Q: What does rigid-ion Morse (force field) give for tetragonal ZrGeO4 (I-4m2, no. 119) (remark: doubtful: it relaxed to a cell whose proportions differ from the given one's by over 8%)?
A: The cell volume per atom is 12.3 Å³/atom.
When ZrGeO4 (I41/a) is measured, the volume is 10.41 Å³/atom (diffraction).

Q: What does r²SCAN give for layered hexagonal AlN (P63/mmc) (remark: without LO-TO splitting)?
A: The maximum zone-center phonon frequency (no LO-TO splitting) is 704 1/cm.
As measured, AlN (F-43m) has a highest zone-centre phonon of 646 cm⁻¹ (film, infrared spectroscopic ellipsometry).